Simulation summary

| crystal | symmetry | functional | remark | computed band gap in the presence of spin-orbit coupling [eV] | lab value |
|---|---|---|---|---|---|
| rhombohedral Sc₂AsTe | R3̄m | DFT (r2SCAN) | - | 0.00 | - |
| Ti3RhIrIn3 | P-6 | DFT (r2SCAN) | - | 0.00 | - |
| orthorhombic Ta₃FeN | Cmcm | DFT (r2SCAN) | - | 0.00 | - |
| tetragonal Pd₂Te | I4/mmm | hybrid DFT (HSE06) | - | 0.00 | - |
| monoclinic Ta₂NiGe | P2₁/m | DFT (r2SCAN) | - | 0.00 | - |
| tetragonal LaAuAsF | P4/nmm | hybrid DFT (HSE06) | - | 0.00 | - |
| Ho3Ir | Pnma | DFT (r2SCAN) | 4f levels left out | 0.00 | - |
| cubic TaVW₂ | Fm3̄m | DFT (r2SCAN) | - | 0.00 | - |
| tetragonal Zn₂Ga₂Sn | I4/mmm | DFT (r2SCAN) | - | 0.00 | - |
| monoclinic Na₂FeIrO₆ | Cm | r2SCAN+U | - | 0.00 | - |
| tetragonal Pd₄PtAu₄ | I4/mmm | DFT (r2SCAN) | - | 0.00 | - |
| BaCuThS4 | P21/m | hybrid DFT (HSE06) | - | 0.00 | - |
| Mg2Pt5Sn | Pbam | hybrid DFT (HSE06) | - | 0.00 | - |
| hexagonal Y₃IrAl₃GeSi | P6̄ | DFT (r2SCAN) | - | 0.00 | - |
| U6Fe16Si7 | Fm-3m | DFT (r2SCAN) | - | 0.00 | - |
| monoclinic Ca₂Mg₃Au₂ | C2/m | DFT (r2SCAN) | - | 0.00 | - |
| Cs3Pu3SnS8 | R-3m | r2SCAN+rVV10 | - | 0.00 | - |
| monoclinic Ru₂Ir | C2/m | DFT (r2SCAN) | - | 0.00 | - |
| trigonal SnNb₆S₈ | P3̄ | DFT (r2SCAN) | - | 0.00 | - |
| Mg3PtAg2 | P4/mmm | DFT (r2SCAN) | - | 0.00 | - |
| orthorhombic Ta₅In | Cmmm | DFT (r2SCAN) | - | 0.00 | - |
| tetragonal ordered Ba₂Sb₀.₅P₀.₅ | P4/mmm | r2SCAN+rVV10 | - | 0.00 | - |
| tetragonal CaYIr₄Ge₄ | P4/mmm | DFT (r2SCAN) | - | 0.00 | - |
| hexagonal Sr₂Pt₇In₁₂ | P6̄ | DFT (r2SCAN) | - | 0.00 | - |
| tetragonal ScRh₂PtB | P4/mmm | DFT (r2SCAN) | - | 0.00 | - |
| cubic MgHfRhPt | F4̄3m | DFT (r2SCAN) | - | 0.00 | - |
| orthorhombic Ti₂NbSnN | Cmcm | DFT (r2SCAN) | - | 0.00 | - |
| tetragonal Y₂AgAu₃Zn₄ | P4̄m2 | DFT (r2SCAN) | - | 0.00 | - |
| tetragonal TaSb₂ | I4/mcm | DFT (r2SCAN) | - | 0.00 | TaSb2 (C2/m): band gap = 0 eV (a metal, no gap) |
| monoclinic Ba₂Sr₅Au₄ | C2/m | DFT (r2SCAN) | - | 0.00 | - |
| monoclinic NiPd₆Sb | C2/m | DFT (r2SCAN) | - | 0.00 | - |
| cubic ordered In₀.₈₇₅Al₀.₁₂₅As | F4̄3m | hybrid DFT (HSE06) | - | 0.58 | - |